r2SCAN meta-GGA run on LiNbO3-type magnesium metastannate, under 5 GPa finished: atomic volume = 10.8 Å^3/atom
PET-MAD-S 1.6 (machine-learned potential) run on B1 rubidium fluoride, biaxially strained by -1% in the (110) plane finished: atomic volume = 22.0 Å^3/atom; vs experimental value: unstrained RbF (Fm-3m): volume 22.43 Å³/atom (diffraction)
MACE-MPA-0 (machine-learned potential) run on L11 CuNi, biaxially strained by -2.4% in the (0001) plane finished: atomic volume = 11.0 Å^3/atom
DFT (PBEsol) run on rhombohedral TaTiSi2 (R-3m, #166) finished: atomic volume = 16.3 Å^3/atom
MACE-MPA-0 (machine-learned potential) run on AlGaN2 (P3m1) finished: atomic volume = 11.2 Å^3/atom
CHGNet 0.3.0 (machine-learned potential) run on GaAl2N3 (Cm), +1.2% biaxial strain in the (001) plane finished: atomic volume = 11.1 Å^3/atom
AM05 run on monoclinic InAlN2 (C2/m, #12) finished: atomic volume = 10.7 Å^3/atom
AM05 run on tetragonal platinum monoxide finished: atomic volume = 12.7 Å^3/atom; vs experimental value: volume 12.34 Å³/atom (diffraction)
PET-OMat-S (machine-learned potential) run on layered lithium nickelate (R-3m, #166) finished: atomic volume = 8.7 Å^3/atom
PET-OMAD-S (machine-learned potential) run on trigonal AlCuNi (P3m1, #156) finished: atomic volume = 12.1 Å^3/atom
DFT (PBEsol) run on hcp Al (P63/mmc), started as hcp finished: atomic volume = 16.3 Å^3/atom; vs experimental value: Al (Fm-3m): volume 16.60 Å³/atom (diffraction)
MACE-MPA-0 (machine-learned potential) run on rock-salt InN (Fm-3m), +0.8% biaxial strain in the (001) plane finished: atomic volume = 13.1 Å^3/atom; vs experimental value: unstrained InN (P63mc): volume 15.39 Å³/atom (diffraction)
PBEsol+D3 run on tetragonal Cd2SSe (P-4m2, #115) finished: atomic volume = 26.0 Å^3/atom
DFT (PBEsol) run on AlCN2 (P63/mmc) finished: atomic volume = 8.9 Å^3/atom
PBE+D3(BJ) run on hexagonal Ga3NSe3 (P-62m, #189), under 3 GPa finished: atomic volume = 23.5 Å^3/atom
MACE-MPA-0 (machine-learned potential) run on monoclinic Sn3GeO8 (C2/m, #12), -1.5% [100] uniaxial strain finished: atomic volume = 11.7 Å^3/atom